Formula; Space group; Case; Theory; Remark; Result; measured
TiWN2; P3m1; -; PBE; -; "average DOS within approximately ±0.2 eV of the Fermi level 0.229 states/eV per atom; mean Fermi speed 2.480 10⁵ m/s"; -
MoWN2; P3m1; -; r2SCAN; -; average DOS within approximately ±0.4 eV of the Fermi level 0.440 states/eV per atom; -
SiO2 (silica); P1; -2% biaxial strain in the (001) plane; PET-MAD-S 1.6 (machine-learned potential); -; volume per atom 16.6 Å³/atom; unstrained SiO2 (P1): volume 14.74 Å³/atom (diffraction)
PdSe (palladium(II) selenide); Fm-3m; -; PBE; -; volume per atom 18.8 Å³/atom; PdSe (P42/mbc): volume 19.50 Å³/atom (153 K, diffraction)
GeSiO4; C2; -; HSE06; -; calculated minimum direct band gap 5.831 eV; -
TaNb2CO2; Cm; -; PBE; -; volume per atom 11.4 Å³/atom; -
TiSnTaS6; P3m1; -1% biaxial strain in the (0001) plane; r2SCAN; -; average DOS within approximately ±0.2 eV of the Fermi level 0.254 states/eV per atom; -
W2Mo2GeSi7; P4mm; -; PBE; -; average DOS within approximately ±0.4 eV of the Fermi level 0.141 states/eV per atom; -
Ga3AlPAs3; Amm2; -0.8% uniaxial strain along [010]; GFN1-xTB (tight binding); -; volume per atom 22.9 Å³/atom; -
Ga3InN4; Amm2; -; revTPSS; -; harmonic mean of the directional hole effective masses 0.229 m_e; -
LaScO3; R-3c; -; r2SCAN; -; ΔHf -3.86 eV/atom; -
KNaFeF4; I4mm; at 6 GPa; PBE0; -; calculated band gap 4.22 eV; -
Mg4GeSiO8; P3m1; -1.5% biaxial strain in the (0001) plane; LDA; -; volume per atom 10.2 Å³/atom; -
Ga4PAs3; Amm2; -3% biaxial strain in the (001) plane; GFN1-xTB (tight binding); -; lowest optical phonon frequency at Γ (imaginary shown as negative) 43.05 cm⁻¹; -
SnGeSe2; R-3m; -2.4% biaxial strain in the (0001) plane; PBE; -; "lattice parameter along the a axis 4.040 angstrom; c-axis length 20.82 angstrom; volumetric mass density 5.912 g/cm3; avg. NN distance rNN 2.871 angstrom; minimum first-shell distance around Sn 2.985 angstrom; largest Sn–ligand distance in the first coordination shell 2.985 angstrom"; -
RuCo3; P-6m2; -; PBE; -; "volumetric mass density 9.821 g/cm3; avg. NN distance rNN 2.499 angstrom; lattice parameter along the a axis 2.583 angstrom; c-axis length 8.134 angstrom; average nearest-neighbor distance at the 12-coordinate Ru site 2.576 angstrom"; -
YTiO3; R-3c; -; MACE-MPA-0 (machine-learned potential); without LO-TO splitting; ω_max(Γ) 549 cm⁻¹; YTiO3 (Pnma): highest zone-centre phonon 650 cm⁻¹ (single crystal, 80 K, polarized Raman scattering)
InGaAlP3; P3m1; -; PBEsol; -; ΔHf -0.37 eV/atom; -
Al2SeS; -; sheet; PBE; -; conduction-band effective mass 0.53 m_e; -
Li5HfNAs2; P4/mmm; -; PBEsol; -; ΔHf -0.78 eV/atom; -
In4AsP3; Cc; -; PBE; doubtful: the gap is so narrow that the bands may be inverted; conduction-band effective mass 0.02 m_e; -
CaHg2As2; I4/mmm; -; PBEsol; -; ΔHf -0.30 eV/atom; -
BaAl2SnO6; P4/mmm; -; PBEsol; -; volume per atom 10.7 Å³/atom; -
LiCuMn4S8; F-43m; on the lattice of LiCuTi4S8; PBEsol; -; largest atomic spin magnetic moment 2.454 Bohr magnetons; -